DFT results

Experimentally, In0.75Al0.25P (alloy, P63mc) has a band gap of 2.05 eV (nanostructure, 300 K, cathodoluminescence).
Task: estimate the HSE06 result for ordered In0.75Al0.25P [R-3m, no. 166] (at 6 GPa).
Answer: calculated E_gap 0.00 eV

Task: estimate the PBEsol result for CaPd6Bi [Cmmm, no. 65] (P4/mmm order).
Answer: calculated E_gap 0.00 eV

Task: estimate the r2SCAN+D3(BJ) result for C14H4S12 [P21, no. 4] (-1.6% uniaxial strain along [100]) (remark: doubtful: the cell isn't fully relaxed).
Answer: calculated E_gap 1.32 eV

Measurements on unstrained V3Pd (A15, Pm-3n) find a band gap of 0 eV (a metal, no gap).
Q: What does BEEF-vdW give for A15 V3Pd [Pm-3n, no. 223] (+2.4% shear strain between [110] and [001])?
A: The calculated E_gap is 0.00 eV.